Q: What does optB86b-vdW give for Ge$_2$SiC [P-4m2]?
A: The V/N is 17 A^3/atom.

Q: What does DFT-PBE give for ThCr2Si2-type BaNi$_2$As$_2$ (-1% uniaxial strain along [001])?
A: The V/N is 20 A^3/atom.

Task: estimate the DFT-PBEsol result for InZn$_4$As$_3$ [P4/mmm].
Answer: density 6.166 g/cc, average nearest-neighbor distance ⟨d$_{NN}$⟩ 2.626 Å, a-axis lattice constant 4.034 Å, cell length c 9.948 Å and mean distance between the indium site and the 20 closest atoms 3.706 Å

Q: What does DFT-PBEsol give for body-centered cubic gold?
A: The V/N is 17 A^3/atom.
Experiment gives Au (Fm-3m) a volume of 16.88 Å³/atom (293 K, diffraction).

Task: estimate the DFT-PBEsol result for Cd4Zn2SSe5 [P3m1] (-0.5% biaxial strain in the (0001) plane).
Answer: electron band mass 0.07 mₑ

Q: What does DFT-PBE give for SnGe$_7$Si$_2$ [R3m] (+2.25% biaxial strain in the (0001) plane) (remark: doubtful)?
A: The density of states within about 0.2 eV of the Fermi energy is 0.038 states/eV per atom.

Task: estimate the DFT-PBEsol result for Na$_2$CoCrO$_4$ [P-3m1] (remark: doubtful).
Answer: harmonic average of the effective mass of holes over crystal directions 6.668 mₑ

Task: estimate the DFT (LDA) result for Na$_3$MgYSe$_4$ [P-43m] (remark: doubtful: it includes the strain energy of another functional's geometry).
Answer: ΔE$_f$ -1.1 eV/atom

Q: What does DFT-PBE give for Pb$_2$SSe [R-3m] (+0.75% biaxial strain in the (0001) plane)?
A: The a-axis lattice constant is 4.354 Å, the cell length c is 21.02 Å, the density is 7.585 g/cc, the average nearest-neighbor distance ⟨d$_{NN}$⟩ is 3.045 Å, the smallest first-neighbour distance of selenium is 3.103 Å and the longest center-to-vertex distance in the Se coordination polyhedron is 3.103 Å.

Task: estimate the DFT (LDA) result for AlPN$_2$ [C2/m].
Answer: ΔE$_f$ -0.8 eV/atom

Q: What does PBE+D3(BJ) give for hexagonal lanthanum oxide (-0.5% biaxial strain in the (0001) plane)?
A: The V/N is 16 A^3/atom.
In experiments on unstrained La2O3 (Ia-3), the volume is 18.62 Å³/atom (diffraction).

Task: estimate the DFT (r2SCAN) result for IrRh2Sn [I4/mmm].
Answer: density of states within about 0.2 eV of the Fermi energy 1.134 states/eV per atom and mean Fermi velocity ⟨v$_F$⟩ 2.282 10⁵ m/s